Computed values

As measured, ZrO2 (P21/c) has a volume of 11.74 Å³/atom (diffraction). At the PET-OMat-S (machine-learned potential) level, monoclinic ZrO2 shows a V/N of 12 Å^3/atom. In the lab, PtTe2 (P-3m1) shows a volume of 24.43 Å³/atom (diffraction). According to GGA-PBE, moncheite (PtTe2) has a V/N of 26 Å^3/atom. Experimentally, unstrained PtSe2 (P-3m1) has a volume of 20.18 Å³/atom (diffraction). At the DFT-LDA level, 1T-PtSe2 (-2.25% (0001) biaxial strain) shows a V/N of 19 Å^3/atom. Measurements on GeO2 (P42/mnm) find a volume of 9.26 Å³/atom (diffraction). At the DFT-LDA level, GeO2 in C2/c, No. 15 shows a V/N of 14 Å^3/atom.